Simulation summary

Formula  Space group  System  Theory  Remark  Result  experimental value
ordered Ge2Sn0.5Si0.5N4  R3m, No. 160  +1% biaxial strain parallel to (0001)  PBEsol  -  a-axis lattice constant 5.911 Å; unit-cell parameter c 14.40 Å; mass density 6.281 g/cm³; average nearest-neighbor distance ⟨dNN⟩ 1.912 Å; smallest first-neighbour distance of silicon 1.819 Å; maximum distance from Si to its first-shell neighbors 1.889 Å  -
Ge2Sc2Te5  P-3m1, No. 164  +1% [11-20] uniaxial strain  rev-vdW-DF2  -  a-axis lattice constant 4.173 Å; unit-cell parameter c 17.01 Å; mass density 5.618 g/cm³; average nearest-neighbor distance ⟨dNN⟩ 2.916 Å; smallest first-neighbour distance of tellurium 2.843 Å; maximum distance from Te to its first-shell neighbors 3.074 Å  -
ordered SrHf0.5Zr0.5O3  I4/m, No. 87  -0.5% biaxial strain parallel to (001)  PBE  -  a-axis lattice constant 5.768 Å; unit-cell parameter c 8.386 Å; mass density 6.439 g/cm³; average nearest-neighbor distance ⟨dNN⟩ 2.193 Å; smallest first-neighbour distance of oxygen 2.081 Å; maximum distance from O to its first-shell neighbors 2.107 Å  -
hexagonal cesium magnesium trichloride  P63/mmc, No. 194  +0.75% [0001] uniaxial strain  PBE  -  a-axis lattice constant 7.441 Å; unit-cell parameter c 6.305 Å; mass density 2.895 g/cm³; average nearest-neighbor distance ⟨dNN⟩ 2.763 Å; smallest first-neighbour distance of chlorine 2.523 Å; maximum distance from Cl to its first-shell neighbors 2.523 Å  unstrained CsMgCl3 (hexagonal, CsNiCl3 type, P63/mmc): a = 7.269, c = 6.187 Å (single crystal, X-ray diffraction), density = 3.09 g/cm³ (single crystal, X-ray density)
cesium gold selenide (CsAuSe)  Cmcm, No. 63  -  r2SCAN  -  a-axis lattice constant 7.244 Å; b 8.704 Å; unit-cell parameter c 7.021 Å; mass density 6.134 g/cm³; average nearest-neighbor distance ⟨dNN⟩ 2.843 Å  a = 7.165, b = 8.625, c = 6.862 Å (diffraction, on the paper's own axes)
zinc lead oxide (ZnPbO2)  P4mm, No. 99  P = 3 GPa  PBEsol  -  a-axis lattice constant 3.965 Å; unit-cell parameter c 3.761 Å; mass density 8.554 g/cm³; average nearest-neighbor distance ⟨dNN⟩ 2.096 Å; average distance from the Zn site to its 4 nearest neighbors 2.005 Å  -
Al-Cu compound AlCu  P4/mmm, No. 123  -  PBEsol  -  a-axis lattice constant 2.842 Å; unit-cell parameter c 3.212 Å; mass density 5.793 g/cm³; average nearest-neighbor distance ⟨dNN⟩ 2.573 Å  AlCu (η, C2/m): density = 5.31 g/cm³
BiFeO3 (BFO)  R3m, No. 160  -  PBE  -  a-axis lattice constant 5.667 Å; unit-cell parameter c 7.173 Å; mass density 7.813 g/cm³; average nearest-neighbor distance ⟨dNN⟩ 1.982 Å  BiFeO3 (R3c): density = 8.31 g/cm³ (polycrystal, pycnometer)
gray As  R-3m  -2.4% uniaxial strain along [1-100]  PBE+D3(BJ)  -  a-axis lattice constant 3.729 Å; unit-cell parameter c 10.17 Å; mass density 6.001 g/cm³; average nearest-neighbor distance ⟨dNN⟩ 2.509 Å; smallest first-neighbour distance of arsenic 2.509 Å; maximum distance from As to its first-shell neighbors 2.538 Å  unstrained As (R-3m): a = 3.76, c = 10.457 Å (78 K, diffraction); unstrained As (arsenic, R-3m): density = 5.776 g/cm³ (299 K, X-ray density)
lanthanum manganese silicide (LaMnSi)  P4/nmm, No. 129  antiferromagnetic order between adjacent (001) planes  PBEsol  -  a-axis lattice constant 3.979 Å; unit-cell parameter c 7.511 Å; mass density 6.197 g/cm³; average nearest-neighbor distance ⟨dNN⟩ 2.598 Å  LaMnSi (P4/nmm): a = 4.181 Å
Ta-Nb-W compound Ta2NbW3  Cmmm, No. 65  +2% biaxial strain parallel to (001)  r2SCAN  -  a-axis lattice constant 3.290 Å; b 4.690 Å; unit-cell parameter c 13.33 Å; mass density 16.25 g/cm³; average nearest-neighbor distance ⟨dNN⟩ 2.762 Å; smallest first-neighbour distance of tantalum 2.760 Å  -
SiO2  Cmcm  -  PBEsol  -  a-axis lattice constant 7.521 Å; b 16.23 Å; unit-cell parameter c 5.243 Å; mass density 1.870 g/cm³; average nearest-neighbor distance ⟨dNN⟩ 1.608 Å; d_min(Si–any atom) 1.604 Å  SiO2 (hexagonal): density = 2650 kg/m³ (298 K)
tantalum iron phosphide (Ta5Fe4P4)  I4/m, No. 87  -  PBE  -  a-axis lattice constant 9.873 Å; unit-cell parameter c 3.535 Å  -
Cd3In2SiO8  Cm  -2% biaxial strain in the (100) plane  PBE  -  a-axis lattice constant 18.45 Å; b 3.285 Å; unit-cell parameter c 6.243 Å; mass density 6.382 g/cm³; average nearest-neighbor distance ⟨dNN⟩ 2.012 Å; smallest first-neighbour distance of indium 2.149 Å  -
Pd-Au-Sn compound PdAuSn2  P-3m1, No. 164  -  PBE  -  a-axis lattice constant 4.239 Å; unit-cell parameter c 5.678 Å; mass density 10.16 g/cm³; average nearest-neighbor distance ⟨dNN⟩ 2.799 Å; smallest first-neighbour distance of palladium 2.786 Å; maximum distance from Pd to its first-shell neighbors 2.839 Å  -
BiGe2SbTe5  P1, No. 1  -  PBEsol  -  a-axis lattice constant 6.046 Å; b 7.349 Å; unit-cell parameter c 7.389 Å; mass density 6.755 g/cm³; average nearest-neighbor distance ⟨dNN⟩ 2.854 Å  -
ordered Hf0.5Zr0.5O2  P-4m2, No. 115  P = 6 GPa  PBEsol  -  a-axis lattice constant 3.540 Å; unit-cell parameter c 5.089 Å; mass density 8.690 g/cm³; average nearest-neighbor distance ⟨dNN⟩ 2.060 Å; smallest first-neighbour distance of oxygen 2.055 Å; maximum distance from O to its first-shell neighbors 2.065 Å  -
PdSSe  P21/c, No. 14  -1% [001] uniaxial strain  rVV10  -  a-axis lattice constant 5.742 Å; b 5.833 Å; unit-cell parameter c 7.581 Å; mass density 5.690 g/cm³; average nearest-neighbor distance ⟨dNN⟩ 2.324 Å; smallest first-neighbour distance of sulfur 2.137 Å  -
Mn-Fe-Ni compound MnFeNi2  I-4m2, No. 119  +2.4% biaxial strain parallel to (001)  PBEsol  not the ground state  a-axis lattice constant 3.576 Å; unit-cell parameter c 7.111 Å; mass density 8.331 g/cm³; average nearest-neighbor distance ⟨dNN⟩ 2.522 Å; smallest first-neighbour distance of iron 2.522 Å; maximum distance from Fe to its first-shell neighbors 2.529 Å  -
gamma-gallium(II) selenide  R3m, No. 160  +0.75% biaxial strain parallel to (0001)  PBE+D3(BJ)  -  a-axis lattice constant 3.808 Å; unit-cell parameter c 23.68 Å; mass density 4.982 g/cm³; average nearest-neighbor distance ⟨dNN⟩ 2.471 Å; smallest first-neighbour distance of selenium 2.490 Å; maximum distance from Se to its first-shell neighbors 2.491 Å  unstrained GaSe (3-layer polytype, R3m): a = 3.755, c = 23.92 Å; unstrained GaSe (hexagonal): density = 5.03 g/cm³ (300 K)
strontium bismuth tantalum oxide (Sr2BiTaO6)  R-3, No. 148  +3% biaxial strain parallel to (0001)  PBEsol  -  a-axis lattice constant 6.173 Å; unit-cell parameter c 13.87 Å; mass density 7.196 g/cm³; average nearest-neighbor distance ⟨dNN⟩ 2.157 Å; smallest first-neighbour distance of tantalum 2.011 Å; maximum distance from Ta to its first-shell neighbors 2.011 Å  -
ordered W0.5Mo0.5SeTe  P3m1, No. 156  +0.8% [1-100] uniaxial strain  rev-vdW-DF2  -  a-axis lattice constant 3.437 Å; unit-cell parameter c 27.08 Å; mass density 8.345 g/cm³; average nearest-neighbor distance ⟨dNN⟩ 2.614 Å; smallest first-neighbour distance of molybdenum 2.555 Å; maximum distance from Mo to its first-shell neighbors 2.727 Å  -
lithium tantalum oxide (Li2TaO2)  P-3m1, No. 164  -  PBEsol  -  a-axis lattice constant 2.927 Å; unit-cell parameter c 6.041 Å; mass density 8.405 g/cm³; average nearest-neighbor distance ⟨dNN⟩ 1.905 Å; smallest first-neighbour distance of tantalum 2.303 Å; maximum distance from Ta to its first-shell neighbors 2.304 Å  -
PbPdHfO4  I4mm  -  rVV10  -  a-axis lattice constant 3.722 Å; unit-cell parameter c 14.48 Å; mass density 9.206 g/cm³; average nearest-neighbor distance ⟨dNN⟩ 2.050 Å  -
thallium titanium vanadium oxide (Tl2Ti2V2O11)  C2/m, No. 12  -  PBE+U  -  a-axis lattice constant 15.32 Å; b 3.661 Å; unit-cell parameter c 10.34 Å; conventional unit cell angle β 132.1 degrees  -
CuPt-ordered In0.5Ga0.5Sb  -  -  PBE  -  a-axis lattice constant 4.545 Å; unit-cell parameter c 22.32 Å; mass density 5.343 g/cm³; average nearest-neighbor distance ⟨dNN⟩ 2.740 Å  -
GeSiTa  Fdd2, No. 43  +0.5% [100] uniaxial strain  r2SCAN  -  a-axis lattice constant 4.890 Å; b 8.688 Å; unit-cell parameter c 8.725 Å; mass density 10.10 g/cm³; average nearest-neighbor distance ⟨dNN⟩ 2.567 Å; smallest first-neighbour distance of silicon 2.535 Å  -
ordered Cd0.5Zn0.5S  P3m1, No. 156  -  PBEsol  -  a-axis lattice constant 3.940 Å; unit-cell parameter c 13.07 Å; mass density 4.574 g/cm³; average nearest-neighbor distance ⟨dNN⟩ 2.390 Å  -
palladium nickel germanide (PdNiGe2)  Pmc21, No. 26  -0.75% [010] uniaxial strain  PBEsol  -  a-axis lattice constant 3.472 Å; b 5.964 Å; unit-cell parameter c 5.568 Å; mass density 8.942 g/cm³; average nearest-neighbor distance ⟨dNN⟩ 2.390 Å; smallest first-neighbour distance of germanium 2.364 Å  -
GaAl2  P-3m1  +3% uniaxial strain along [0001]  PBE  -  a-axis lattice constant 2.879 Å; unit-cell parameter c 7.295 Å; mass density 3.923 g/cm³; average nearest-neighbor distance ⟨dNN⟩ 2.879 Å; smallest first-neighbour distance of gallium 2.879 Å; maximum distance from Ga to its first-shell neighbors 2.965 Å  -
BBe2F2KO3  R-3c, No. 167  -  PBEsol  -  a-axis lattice constant 4.431 Å; unit-cell parameter c 37.65 Å; mass density 2.396 g/cm³; average nearest-neighbor distance ⟨dNN⟩ 1.598 Å; smallest first-neighbour distance of fluorine 1.532 Å; maximum distance from F to its first-shell neighbors 1.532 Å  a = 4.429, c = 37.11 Å (R-3c layered structure, 300 K, synchrotron powder XRD); BBe2F2KO3 (R32): density = 2.4 g/cm³ (single crystal)
cobalt nickel silicide (Co2NiSi6)  P-3m1, No. 164  +1.2% biaxial strain parallel to (11-20)  PBE  -  a-axis lattice constant 3.817 Å; unit-cell parameter c 9.461 Å; mass density 4.852 g/cm³; average nearest-neighbor distance ⟨dNN⟩ 2.317 Å; smallest first-neighbour distance of silicon 2.304 Å; maximum distance from Si to its first-shell neighbors 2.735 Å  -